Simulation summary

At the GGA-PBEsol level, HfTiPd2Cu2Al2 (P-4m2) shows a reflectance at 589 nm of 49.62 %, a refractive index at a wavelength of 589 nm of 2.841, a k (589 nm) of 2.794, a refractive index at a wavelength of 193 nm of 1.183 and a k (193 nm) of 2.301. According to PET-OMat-S (machine-learned potential), rubidium-site barium (BaRb) in RbGaPH (P3m1) (1 out of 9) has a ΔE_sub of -0.66 eV. At the r2SCAN meta-GGA level, indium-site platinum (PtIn) in pyrochlore-type In2Si2O7 (1 out of 8) shows a ΔE_sub of 4.59 eV. According to r²SCAN+SOC, the (110) Hf3TiPd2 surface (P4mm) (d_slab = 4.6 Å) has a density of electronic states g(E) within roughly 0.2 eV on either side of the Fermi level of 1.049 states/eV per atom. According to HSE06 hybrid DFT, the (110) surface of Rb2TaF2Br4 (C2/m) (11.9 Å film) has a calculated VBM–CBM gap of 0.00 eV. According to HSE06 hybrid DFT, a neutral Ag vacancy in AgInGeSe4 (I-4) (35-atom cell) has a calculated widest band gap in the vicinity of the Fermi level of 1.905 eV and a calculated occupied-unoccupied gap of 0.000 eV. Experiment gives undoped AgInGeSe4 (tetragonal) a band gap of 1.58 eV. According to r2SCAN meta-GGA, a neutral missing fluorine atom (VF) in AcCN2F (P2_1/m) (pure-element reservoirs, 40-atom supercell) has a ΔE_f of 6.56 eV. At the HSE06 hybrid DFT level, the (110) MgFeIr2 surface (Fm-3m) (d_slab = 8.5 Å) shows a density of electronic states g(E) within roughly 0.2 eV on either side of the Fermi level of 0.413 states/eV per atom, a degree of spin polarisation around E_F of -13.59 % and a maximum spin magnetic moment on a single atom of 3.679 μ_B. At the N12 level, the (110) Ir3Se2Te4 surface (C2/m) (d_slab = 3.9 Å) shows a density of electronic states g(E) within roughly 0.2 eV on either side of the Fermi level of 0.710 states/eV per atom. At the r2SCAN meta-GGA level, LaCe3Pt16In4 (P-43m) shows a density of electronic states g(E) within roughly 0.4 eV on either side of the Fermi level of 1.148 states/eV per atom and an alloy formation enthalpy from the F-43m parent compounds CePt4In and LaPt4In of 2.237 meV/atom. According to r²SCAN+D3(BJ), a two-dimensional structure of NbMoS3Se (Cm) (1 monolayer) has a maximum spin magnetic moment on a single atom of 0.001 μ_B. According to PBEsol+DMFT, MnFe7B8 (Cm) has a largest long-lived d-shell local moment in the paramagnetic state of 1.338 μ_B and a max. instantaneous d moment of 2.229 μ_B. According to r2SCAN meta-GGA, Sn substituting for P in Zn2MnPN4 (Fmm2) (1 in 4) has a unit-cell parameter a of 6.388 angstrom, a cell length b of 6.381 angstrom, a unit-cell edge length c of 8.702 angstrom, an average distance from the dopant site to its 4 nearest neighbors of 2.034 angstrom and a per-atom volume change ΔV/V_0 of 3.798 %. At the r2SCAN meta-GGA level, iridium-site platinum (PtIr) (next to 1 Co and 6 La) in La6Ir2CoAu (R3) (1 out of 6) shows a unit-cell parameter a of 7.248 angstrom, a unit-cell edge length c of 20.20 angstrom, an average distance from the dopant site to its 7 nearest neighbors of 3.063 angstrom and a per-atom volume change ΔV/V_0 of 0.884 %. According to HSE06 hybrid DFT, Ba5Bi2O2 (C2/m) has a calculated VBM–CBM gap of 1.44 eV. At the HSE06+D3(BJ) level, sulfur-site chlorine (ClS) in BSF (Amm2) (1 out of 8) (remark: doubtful: a missing or small moment may come from starting with too little spin, or none) shows a calculated widest band gap in the vicinity of the Fermi level of 3.448 eV, a total magnetization of the cell of 0.000 μ_B and a maximum spin magnetic moment on a single atom of 0.001 μ_B. At the HSE06 hybrid DFT level, gallium-site ruthenium (RuGa) in β-GaN (1 out of 16) shows a total magnetization of the cell of 1 μ_B and a maximum spin magnetic moment on a single atom of 0.639 μ_B. According to GGA-PBEsol, oxygen-site carbon (CO) (site 1 of 4) in CaGa4O7 (C2/c) (1 out of 14) has a calculated widest band gap in the vicinity of the Fermi level of 0.542 eV and a calculated occupied-unoccupied gap of 0.542 eV. According to DFT-LDA, a neutral calcium-on-titanium antisite (CaTi) in CaTiO3 (R-3) (pure-element reservoirs, 40-atom supercell) (remark: doubtful: it includes the strain energy of another functional's geometry) has a ΔE_f of 6.47 eV. According to r²SCAN+D3(BJ), Bi2Te3SeCl8 (P1) has a ΔH_f of -0.80 eV atom⁻¹. At the GGA-PBEsol level, copper-site silver (AgCu) in UCu2As2 (P-3m1) (1 out of 12) shows a density of electronic states g(E) within roughly 0.4 eV on either side of the Fermi level of 1.035 states/eV per atom, a degree of spin polarisation around E_F of 91.61 %, a total magnetization of the cell of 12 μ_B and a maximum spin magnetic moment on a single atom of 1.829 μ_B. At the r2SCAN meta-GGA level, cohenite (Fe3C) shows a cell volume per atom of 9.6 Å^3/atom. In experiments on it, the volume is 9.70 Å³/atom (340 K, diffraction). According to HSE06 hybrid DFT, the (010) surface of Cd2STe (Pmc21) (7.5 Å film) has a nearest-neighbor distance averaged over all atoms of 2.618 angstrom, a vertical distance between the film's topmost and bottommost nuclei of 5.609 angstrom and a minimum interatomic distance of 2.558 angstrom. At the HSE06+D3 level, a two-dimensional structure of Cu2TeBr6 (R-3) (1 monolayer) shows a cleaving energy of 0.17 J/m².